Simulation summary

CS14 (R-3m), at p = 1.5 GPa / HSE06+D3 / cell volume per atom 24.0 Å³/atom; vs measured: CS14 (R-3m) at ambient pressure: volume = 25.30 Å³/atom (diffraction)
WSnS2Se2 (P-3m1) / LDA (VWN) / near-Fermi-level density of states (DOS, window half-width ≈ 0.2 eV) 0.276 states/eV per atom